{"formula": "olivine-type Ca2SiS4", "xc": "fully quasi-harmonic phonons in HSE06 (with r2SCAN's k-mesh correction)", "α_V/3 (300 K, full QHA, HSE06) [×10⁻⁶ K⁻¹]": 10.0}
{"formula": "bcc Fe", "xc": "r²SCAN", "shear modulus of elasticity [GPa]": 67, "modulus of elasticity in tension [GPa]": 177, "measured": "shear modulus 82 GPa (α bcc), Young's modulus 205 GPa (polycrystal, mean of compiled measurements)"}
{"formula": "Ba3NiSb2O9", "sg": "P-3m1, no. 164", "xc": "r²SCAN", "heat of formation [eV/atom]": -2.25}
{"formula": "LiSnS2", "sg": "R-3m, no. 166", "xc": "r2SCAN+rVV10", "shear modulus of elasticity [GPa]": 34, "modulus of elasticity in tension [GPa]": 84}
{"formula": "BeZnSn2As4", "sg": "I-4", "xc": "a fit to the RPA's screening (on r2SCAN's bands)", "range-separation parameter [Å⁻¹]": 1.19}
{"formula": "K2MgSiSe4", "sg": "C2", "xc": "HSEsol", "net magnetic moment μ [μB per atom]": 0.00}
{"formula": "Ti3Zn2Al2", "sg": "Cmmm, no. 65", "xc": "r²SCAN", "heat of formation [eV/atom]": -0.36}
{"formula": "ScCuSn", "sg": "P63mc, no. 186", "xc": "r²SCAN", "V/N [Å3/atom]": 19.1}
{"formula": "Fe2AuGaTe4", "sg": "I-42m", "case": "(213) surface", "xc": "r2SCAN+rVV10", "surface energy per unit area [J m⁻²]": 0.44}
{"formula": "SrCaSn", "sg": "Pnma, no. 62", "xc": "G0W0@r2SCAN (with r2SCAN's spin-orbit coupling added)", "calculated lowest direct G₀W₀ quasiparticle gap including SOC [eV]": 0.78, "calculated E_g,dir − E_g (G0W0+SOC) [eV]": 0.00}
{"formula": "CaFeOSe", "sg": "Cmc21, no. 36", "xc": "r²SCAN", "mass density [g/cc]": 4.22, "decomposition energy ΔE_d (compound minus competing phases) [meV atom⁻¹]": 45, "cohesive energy (E_coh) [eV/atom]": 4.86}
{"formula": "Al8SiO14", "sg": "Pmc21", "xc": "r²SCAN", "shear modulus of elasticity [GPa]": 74, "modulus of elasticity in tension [GPa]": 184}
{"formula": "NdPtIn", "sg": "P-62m, no. 189", "xc": "r²SCAN", "remark": "4f levels left out", "calculated electronic band gap [eV]": 0.00}
{"formula": "TiW3", "sg": "Immm, no. 71", "xc": "r²SCAN", "shear modulus of elasticity [GPa]": 94, "modulus of elasticity in tension [GPa]": 252}
{"formula": "MgNi4O8", "sg": "R-3m, no. 166", "xc": "r2SCAN+DMFT at 600 K", "magnetic-ion share of the DOS at whichever edge of that gap has the smaller share [%]": 0.00}
{"formula": "BaSn2Br6", "sg": "P-31m, no. 162", "xc": "r²SCAN", "K_0 [GPa]": 21}
{"formula": "MnGa6", "sg": "P21/m, no. 11", "xc": "r²SCAN", "largest atomic magnetic moment [Bohr magnetons]": 2.87, "spontaneous magnetization [T]": 0.00, "spin polarization ratio at the Fermi energy (absolute value) [%]": 0.00, "min(E_non-FM) − E_FM [meV per magnetic atom]": -70}
{"formula": "Mg3FeO4", "sg": "C2/m", "case": "gap: HSE06, wavelength: 589, thickness: 500", "xc": "r2SCAN+U", "calculated Kane energy at the minimum direct band gap [eV]": 0.00}
{"formula": "SrCr10O15", "sg": "Cmce, no. 64", "xc": "r2SCAN+U", "net magnetic moment μ [μB per atom]": 0.00}
{"formula": "CuCd2AlTe4", "sg": "I-42m, no. 121", "xc": "r2SCAN+rVV10", "heat of formation [eV/atom]": -0.44}
{"formula": "ErCoIn5", "sg": "P4/mmm, no. 123", "case": "(1 0 2) slab, nonmagnetic calculation", "xc": "r²SCAN", "surface energy per unit area [J m⁻²]": 0.97}
{"formula": "Cs3Mg2H7", "sg": "I4/mmm, no. 139", "xc": "r²SCAN", "mass density [g/cc]": 3.55, "decomposition energy ΔE_d (compound minus competing phases) [meV atom⁻¹]": 35, "cohesive energy (E_coh) [eV/atom]": 2.13}
{"formula": "Sr4SbAsO", "sg": "I4mm, no. 107", "xc": "AFQMC on cohesion (with the RPA's size correction)", "AFQMC cohesive energy [eV/atom]": 3.95, "fraction of the cohesive energy due to electron correlation [%]": 38}
{"formula": "Ru2MnSn", "sg": "Fm-3m, no. 225", "xc": "r²SCAN", "shear modulus of elasticity [GPa]": 109, "modulus of elasticity in tension [GPa]": 277}
{"formula": "Mg2Tc", "sg": "P4/nmm, no. 129", "xc": "r²SCAN", "shear modulus of elasticity [GPa]": 54, "modulus of elasticity in tension [GPa]": 130}
{"formula": "TiSn2O4", "sg": "P42/mbc, no. 135", "case": "(1 1 0) slab", "xc": "r2SCAN+rVV10", "surface energy per unit area [J m⁻²]": 0.42}
{"formula": "orthorhombic CuGeO3", "xc": "r2SCAN+U+rVV10", "V/N [Å3/atom]": 11.6, "measured": "volume 11.98 Å³/atom (diffraction)"}
{"formula": "TiOsGe", "sg": "Ima2, no. 46", "case": "(1 0 1) slab", "xc": "r²SCAN", "surface energy per unit area [J m⁻²]": 1.88}
{"formula": "MgOsO4", "sg": "Cmmm, no. 65", "xc": "r²SCAN", "heat of formation [eV/atom]": -1.73}
{"formula": "Cs2Ca3I8", "sg": "C2/m", "xc": "r2SCAN+rVV10", "net magnetic moment μ [μB per atom]": 0.00}
{"formula": "Sr3TiVO7", "sg": "I4mm, no. 107", "xc": "r2SCAN+U", "K_0 [GPa]": 149}
{"formula": "Fe3Ni12Zn", "sg": "P4/mmm, no. 123", "xc": "r²SCAN", "r²SCAN-calculated μ_0M_s [T]": 1.14, "μ0H_a (r2SCAN, self-consistent) [T]": -0.57, "self-consistent r2SCAN energy-product limit [kJ/m³]": 0, "self-consistent r2SCAN magnetic hardness parameter": 0.00}